[DFT (r2SCAN)] CuTe (C2/m), no spin: formation energy = -0.08 eV per atom; vs expt.: CuTe (Pmmn): formation enthalpy -23.5 kJ/mol (give or take 0.016, at 298 K, from the electromotive force of cells)